Zr2V3Ir (R-3m) by PBEsol → compression modulus 191 GPa
SrOs2O6 (P-31m) by SevenNet-l3i5 (machine-learned potential) → compression modulus 82 GPa
hafnium germanate (P4/nbm) by MACE-MPA-0 (machine-learned potential) → compression modulus 230 GPa [measured: HfGeO4 (I41/a): bulk modulus = 242 GPa (high-pressure angle-dispersive powder X-ray diffraction)]
CoPt2Cu (R-3m) by PBEsol → compression modulus 239 GPa